At the SCAN level, AuCu₃ (space group P-6m2, No. 187) (remark: doubtful: it includes the strain energy of another functional's geometry) shows a ΔE_f of 0.08 eV per atom. When AuCu3 (phase not stated) is measured, the formation enthalpy is -6.84 kcal/mol (298.15 K). According to PBE, Cu₂LiSn (space group P6₃/mmc, No. 194) has a DOS within ~0.2 eV of E_F of 0.235 states/eV per atom. At the PBE level, Cl₂LiNaO₈ (space group Amm2, No. 38) shows a one-third of the trace of the high-frequency dielectric tensor of 2.217 and a mean long-wavelength refractive index of 1.489. According to PBEsol, an Ag atom occupying a Ni lattice site in C15 Ni₂Zr (1 out of 16) has an a of 6.927 angstrom, an avg. dopant–NN distance (6 neighbors) of 2.521 angstrom and a volumetric strain based on volume per atom of 2.344 %. According to PBEsol, PdPtSi₂ (space group P2₁/m, No. 11) has a min. internuclear distance of 2.421 angstrom. According to PBEsol, the (110) surface of L10 NiCu (space group P4/mmm) (7.0 Å film) has an E_vac − E_F of 4.97 eV. At the r²SCAN level, an Al atom occupying a Ge lattice site (site 2 of 5) in Ge₉Si (space group I-4m2, No. 119) (1 out of 27) shows a substitutional energy of 0.36 eV. According to PBE, Al₄CuPt (space group R-3m, No. 166) has a DOS within ~0.4 eV of E_F of 0.346 states/eV per atom. According to PBE, an In atom occupying a Cu lattice site in CuO (space group P4₂/mmc, No. 131) (1 out of 16) has a substitutional energy of -0.81 eV. At the r2SCAN+D3(BJ) level, a sheet of Al₈S₃Se₃Te₂ (space group Cm, No. 8) (1-layer) shows a cleavage energy E_cl of 0.24 J m-2. At the PBE level, AuInSn₂ (space group P4/mmm, No. 123) shows a DOS within ~0.2 eV of E_F of 0.384 states/eV per atom. At the PBE level, a (100)-oriented surface of BaHf₂O₆Sr (space group I-42m, No. 121) (film thickness 5.9 Å) shows an IP of 4.89 eV. At the MACE-MPA-0 (machine-learned potential) level, a Sb atom occupying a Ge lattice site in GeHfO₄ (space group Cmmm, No. 65) (at a (010) biaxial strain of -0.8% (ordered structure's axes), site fraction 1/4) shows a substitutional energy of 1.18 eV. According to PBE+U, a (10-10)-oriented surface of wurtzite SeZn (film thickness 10.3 Å) has an IP of 5.86 eV. In the lab, SeZn (F-43m) shows an ionisation energy of 6.7 eV (approximate value). According to PBE0@PBE, the (010) surface of Al2PAs (space group Cm) (6.0 Å film) has a calculated smallest direct gap of 1.654 eV. At the PBE level, a sheet of Se₄SnTi (space group P2/m, No. 10) (2-layer-thick film) shows an E_vac − E_F of 5.69 eV. According to PBE, the (0001) surface of β-Sn3N4 (space group P63/m) (3.5 Å film) has an IP of 6.06 eV. Experiment gives Sn3N4 (Fd-3m) an ionisation energy of 5.9 eV (film). According to WC, a (11-20)-oriented surface of Ge₂SiSn (space group P3m1, No. 156) (H-terminated 8.2 Å slab) has a calculated smallest direct gap of 1.659 eV. At the PBEsol level, a neutral Sn antisite on the In site in Ag₅InSbSn (space group Pmm2, No. 25) (32 atoms per supercell) shows a mean outward displacement of first-shell atoms from the defect site of 0.033 angstrom and a displacement d_max of the most displaced host atom of 0.103 angstrom. According to HSE06@PBE, OZn has a calculated smallest direct gap of 2.465 eV. Experimentally, it has a band gap of 3.37 eV (wurtzite, bulk). According to r²SCAN, a Cl atom occupying a S lattice site (site 4 of 5) in Nb₄S₅Se₃ (space group P3m1, No. 156) (Cl doping level: 20%) (remark: doubtful: the average over energy may be far from the value at the Fermi level itself, and can even change the other way) has a DOS within ~0.4 eV of E_F of 0.522 states/eV per atom. At the MACE-MPA-0 (machine-learned potential) level, a (11-20)-oriented surface of AlInO₃ (space group R3c, No. 161) (film thickness 7.8 Å) shows a specific surface energy of 1.22 J m-2. At the SCAN level, a (100)-oriented surface of CaH₄Mg (space group P2₁/m, No. 11) (film thickness 5.8 Å) shows an electron affinity χ of 2.81 eV. At the r²SCAN level, HfN₂W (space group P-6m2, No. 187) shows a DOS within ~0.2 eV of E_F of 0.116 states/eV per atom.